Calculated properties

[PBEsol] trigonal AlGaNAs (P3m1, trigonal): mean atomic volume = 16.5 Å³/atom
[MACE-MPA-0 (machine-learned potential)] trigonal MoZrHf2N4 (P3m1, trigonal), at 10 GPa: mean atomic volume = 11.4 Å³/atom
[EAM (force field)] tetragonal Al2NiCo (P4/mmm, tetragonal): mean atomic volume = 11.6 Å³/atom
[PBE] GeBiSbTe4 (I-4m2): mean atomic volume = 33.2 Å³/atom
[r2SCAN+rVV10] hexagonal BN, at 0.5 GPa: mean atomic volume = 8.7 Å³/atom; vs experiment: BN (P63/mmc) at ambient pressure: volume 9.04 Å³/atom (diffraction)
[rev-vdW-DF2] 1T-PtSe2 (P-3m1): mean atomic volume = 20.9 Å³/atom; vs experiment: volume 20.18 Å³/atom (diffraction)
[PET-OMat-S (machine-learned potential)] orthorhombic perovskite NbRbO3, +1.2% uniaxial strain along [001]: mean atomic volume = 14.9 Å³/atom; vs experiment: unstrained NbRbO3 (Amm2): volume 13.63 Å³/atom (300 K, diffraction)
[PET-MAD-S 1.6 (machine-learned potential)] trigonal NbHfSi2C4 (P3m1, trigonal): mean atomic volume = 12.7 Å³/atom
[PBE] L12 TiZn3 (Pm-3m): mean atomic volume = 15.1 Å³/atom; vs experiment: volume 15.20 Å³/atom (diffraction)
[PET-OMAD-S+D3(BJ) (machine-learned potential)] trigonal Cd2SeTe (P3m1, trigonal), +2.4% biaxial strain in the (0001) plane: mean atomic volume = 30.8 Å³/atom
[CHGNet 0.3.0 (machine-learned potential)] monoclinic Ta2CoO6 (C2/m, monoclinic): mean atomic volume = 12.6 Å³/atom; vs experiment: Ta2CoO6 (P42/mnm): volume 11.43 Å³/atom (diffraction)
[r²SCAN] tetragonal ThGeO4 (I4_1/a, tetragonal), +0.75% biaxial strain in the (001) plane: mean atomic volume = 12.9 Å³/atom; vs experiment: unstrained ThGeO4 (I41/amd): volume 14.24 Å³/atom (diffraction)